First-principles data

- BiSbSe2Te (space group P21/m): sX-LDA volume 28.7 Å³ per atom
- K4OBrI (space group I4mm, No. 107): MACE-MPA-0 (machine-learned potential) elastic constant C44 3.87 GPa, Poisson's ratio (Hill average) 0.298, longitudinal speed of sound in a polycrystal 2.968 km/s, transverse speed of sound in a polycrystal 1.591 km/s, elastic Debye temperature 163.1 K
- Rb5CuO2Te (space group P4/mmm, No. 123): r2SCAN formation energy -1.19 eV per atom
- Ca3Y2LuRh6 (space group Cmmm): PET-OMAD-S (machine-learned potential) bulk modulus 86 GPa
- LiCuInAlTeS3 (space group P1, No. 1): r2SCAN volume 22.5 Å³ per atom
- Pd3InSn2 (space group Cmmm): PET-OMat-S (machine-learned potential) highest zone-centre vibration of the computed cell 221.3 cm⁻¹
- Cd4ZnTe5 (space group R3m, No. 160): r2SCAN formation energy -0.55 eV per atom
- CrNi5 (space group P4/mmm): MEAM (force field) volume 11.1 Å³ per atom
- AlBN2 (space group P3m1, No. 156), +1% biaxial strain parallel to (0001), zero out-of-plane strain: HSE06 computed band gap 5.73 eV
- TaMoW8 (space group P-1): r2SCAN+SOC density of states within about 0.2 eV of the Fermi level 0.363 states/eV per atom
- silver tetrathiophosphate (space group Pmn2_1, No. 31): LDA volume 19.8 Å³ per atom [experiment: volume = 21.32 Å³/atom (diffraction)]
- InGaTe (space group P3m1, No. 156), under uniaxial strain of +2% in the [0001] direction: PET-OMAD-S (machine-learned potential) volume 26.5 Å³ per atom
- Sc3Ru2Ga (space group P4/mmm, No. 123): r2SCAN resistivity from phonons at 300 K (in the basal plane) 8.362 μΩ cm, resistivity from phonons at 300 K (along c) 21.93 μΩ cm, electron-phonon coupling constant λ 0.280, electrons' mean free path at 300 K 12.59 nm
- zirconium mononitride (space group P-62m, No. 189), +2.4% biaxial strain parallel to (0001), zero out-of-plane strain: PET-OMAD-S (machine-learned potential) (remark: without LO-TO splitting) highest zone-center phonon frequency 598 cm⁻¹
- Ti6Al2O (space group Fm-3m, No. 225): LDA formation energy -0.97 eV per atom
- CoGaGe (space group F-43m, No. 216): PBEsol+DMFT largest lasting moment of a d shell in the paramagnet 0.119 μB, largest instantaneous moment of a d shell 1.340 μB, mass enhancement of the quasiparticles 1.250